DFT results

V3Mn3Sn2 (Amm2) (-1.6% biaxial strain in the (001) plane) was studied in LDA (remark: doubtful), where its density of states within about 0.2 eV of the Fermi level equals 0.937 states/eV per atom, its spin polarisation near the Fermi level equals 20.72 % and its largest spin moment on one atom equals 1.696 μB.
Experiment gives unstrained CeSb (NaCl structure, Fm-3m) an ordered moment of 2.06 μB (for Ce). Within TPSS, CeSb (Fm-3m) (+2% biaxial strain in the (001) plane) is found to have a density of states within about 0.2 eV of the Fermi level of 3.926 states/eV per atom, a mean Fermi velocity of 0.563 10⁵ m/s, a spin polarisation near the Fermi level of 93.03 %, a largest spin moment on one atom of 0.791 μB, an energy relative to the unstrained cell of 8.123 meV/atom and a mean in-plane stress, positive in tension of 3.014 GPa.
AlMo (Cmmm, orthorhombic) was studied in WC, where its density of states within about 0.2 eV of the Fermi level equals 0.573 states/eV per atom and its mean Fermi velocity equals 6.068 10⁵ m/s.
Within PBE, CrFeLuO₄ (R3m, rhombohedral) (+2.4% uniaxial strain along [0001]) is found to have a density of states within about 0.2 eV of the Fermi level of 0.645 states/eV per atom, a spin polarisation near the Fermi level of -58.67 %, a largest spin moment on one atom of 3.692 μB, an energy relative to the unstrained cell of 3.659 meV/atom and a uniaxial stress, positive in tension of 3.825 GPa.
Within RPBE, Co3NiC2 (Pm) (+2.4% biaxial strain in the (001) plane) is found to have a density of states within about 0.2 eV of the Fermi level of 0.726 states/eV per atom, an energy relative to the unstrained cell of 9.556 meV/atom and a mean in-plane stress, positive in tension of 6.249 GPa.
Within PBE+D3(BJ), NbSnSe4 (P-3m1) is found to have a density of states within about 0.2 eV of the Fermi level of 0.379 states/eV per atom.
B27 titanium monosilicide was studied in LDA, where its density of states within about 0.2 eV of the Fermi level equals 0.317 states/eV per atom.
AlSnCoRu (P4mm, tetragonal) (on the lattice of RuCoGaAl) was studied in PBE, where its density of states within about 0.2 eV of the Fermi level equals 0.389 states/eV per atom, its mean Fermi velocity equals 3.645 10⁵ m/s, its spin polarisation near the Fermi level equals -4.96 % and its largest spin moment on one atom equals 0.251 μB.
WTi (Cmmm, orthorhombic) was studied in LDA, where its density of states within about 0.2 eV of the Fermi level equals 1.421 states/eV per atom and its mean Fermi velocity equals 4.015 10⁵ m/s.
Within PBE+D3(BJ), 1T-PtSe2 (P-3m1) (-2% uniaxial strain along [1-100]) is found to have a density of states within about 0.2 eV of the Fermi level of 0.240 states/eV per atom, an energy relative to the unstrained cell of 3.348 meV/atom and a uniaxial stress, positive in tension of -2.653 GPa.
hcp Ru (P63/mmc) was studied in rev-vdW-DF2, where its density of states within about 0.2 eV of the Fermi level equals 0.827 states/eV per atom.
Cu₂La (P6/mmm, hexagonal) was studied in PBEsol, where its density of states within about 0.2 eV of the Fermi level equals 0.606 states/eV per atom, its mean Fermi velocity equals 5.443 10⁵ m/s, its Drude plasma energy (mean over directions) equals 5.239 eV, its Drude plasma energy (in the basal plane) equals 5.656 eV, its Drude plasma energy (along c) equals 4.284 eV and its resistivity times mean free path, ρλ (mean over directions) equals 11.01 10⁻¹⁶ Ω m².
Ba2BiTaO6 (P4/mmm) (on the lattice of Sr2BiTaO6) was studied in vdW-DF2 (remark: doubtful), where its density of states within about 0.2 eV of the Fermi level equals 0.103 states/eV per atom.
Experimentally, KCrF3 (C2/m) has an ordered moment of 3.34 μB (for Cr, at 10 K, by neutron diffraction, on a polycrystal). potassium chromium trifluoride (Pm-3m, cubic) (at 4 GPa) was studied in LDA, where its density of states within about 0.2 eV of the Fermi level equals 0.174 states/eV per atom, its spin polarisation near the Fermi level equals 100 % and its largest spin moment on one atom equals 3.712 μB.
Within PBEsol, Co₆NbTa (P4/mmm, tetragonal) is found to have a density of states within about 0.2 eV of the Fermi level of 1.026 states/eV per atom.
HfTi2Si2 (I4/mmm) (-2.4% biaxial strain in the (110) plane) was studied in PBE, where its density of states within about 0.2 eV of the Fermi level equals 0.691 states/eV per atom, its energy relative to the unstrained cell equals 18.06 meV/atom and its mean in-plane stress, positive in tension equals -7.358 GPa.
Within LDA, rock-salt TiC (Fm-3m) is found to have a density of states within about 0.2 eV of the Fermi level of 0.155 states/eV per atom and a mean Fermi velocity of 5.524 10⁵ m/s.
IrRu (P-6m2, hexagonal) (-2% biaxial strain in the (0001) plane) was studied in rev-vdW-DF2, where its density of states within about 0.2 eV of the Fermi level equals 0.912 states/eV per atom, its mean Fermi velocity equals 5.627 10⁵ m/s, its energy relative to the unstrained cell equals 27.80 meV/atom and its mean in-plane stress, positive in tension equals -16.61 GPa.
Measurements on Ti (α, P63/mmc) find a shear modulus of 45.6 GPa. Measurements on Ti (α, hcp, P63/mmc) find a Young's modulus of 116 GPa (annealed). fcc titanium was studied in PBE, where its density of states within about 0.2 eV of the Fermi level equals 1.731 states/eV per atom, its mean Fermi velocity equals 3.351 10⁵ m/s, its shear modulus (Hill average) equals 37.10 GPa, its Young's modulus (Hill average) equals 99.99 GPa, its elastic constant C11 equals 133.6 GPa and its elastic constant C12 equals 97.14 GPa.
GaNbTe2 (P-3m1) was studied in PBE, where its density of states within about 0.2 eV of the Fermi level equals 0.358 states/eV per atom and its mean Fermi velocity equals 3.622 10⁵ m/s.
Mo2N (P-3m1) was studied in PBEsol, where its density of states within about 0.2 eV of the Fermi level equals 0.737 states/eV per atom and its mean Fermi velocity equals 4.486 10⁵ m/s.
Sn₂Zr₃Ca₃C₂ (P-4m2, tetragonal) (+1% biaxial strain in the (100) plane, other dimensions held) was studied in SCAN, where its density of states within about 0.2 eV of the Fermi level equals 0.501 states/eV per atom.
Within PBE+D3(BJ), HgInSSe (P-6m2) is found to have a density of states within about 0.2 eV of the Fermi level of 0.266 states/eV per atom and a mean Fermi velocity of 7.551 10⁵ m/s.
Within r²SCAN, CuPdCo (P-3m1, trigonal) is found to have a density of states within about 0.2 eV of the Fermi level of 0.768 states/eV per atom, a spin polarisation near the Fermi level of -60.39 % and a largest spin moment on one atom of 2.019 μB.
ZrTiSe4 (Cmmm) was studied in PBE (remark: doubtful), where its density of states within about 0.2 eV of the Fermi level equals 0.148 states/eV per atom.
Within vdW-DF2, cubic perovskite sodium antimonate is found to have a density of states within about 0.2 eV of the Fermi level of 0.205 states/eV per atom.
Pd₃Ge₂ (P-6m2, hexagonal) was studied in LDA, where its density of states within about 0.2 eV of the Fermi level equals 0.506 states/eV per atom.
Within WC, NbHfO₄ (P-4m2, tetragonal) is found to have a density of states within about 0.2 eV of the Fermi level of 0.654 states/eV per atom.
Within LDA, Sn₂NiAg₅ (Pmm2, orthorhombic) (-2% uniaxial strain along [100]) is found to have a density of states within about 0.2 eV of the Fermi level of 0.314 states/eV per atom and a uniaxial stress, positive in tension of -2.525 GPa.
When Sr2CuWO6 (I4/m) is measured, the ordered moment is 0.57 μB (for Cu, 3 K, high-flux neutron powder diffraction). Within BLYP, double perovskite strontium copper tungstate (remark: doubtful: the run may have ended in a false, metastable or unconverged electronic or spin state) is found to have a density of states within about 0.2 eV of the Fermi level of 0.298 states/eV per atom and a largest spin moment on one atom of 0.000 μB.
Ni₂Ir₃FeSi₃ (P3m1, trigonal) was studied in rSCAN, where its density of states within about 0.2 eV of the Fermi level equals 0.478 states/eV per atom, its spin polarisation near the Fermi level equals -14.57 % and its largest spin moment on one atom equals 2.453 μB.
Experimentally, Co0.75Mn0.25 (alloy, Fm-3m) has an ordered moment of 0.6 μB (for Co, average moment). Within LAK, Co₃Mn (Pmmm, orthorhombic) is found to have a density of states within about 0.2 eV of the Fermi level of 0.647 states/eV per atom, a mean Fermi velocity of 3.549 10⁵ m/s, a spin polarisation near the Fermi level of -60.21 % and a largest spin moment on one atom of 3.307 μB.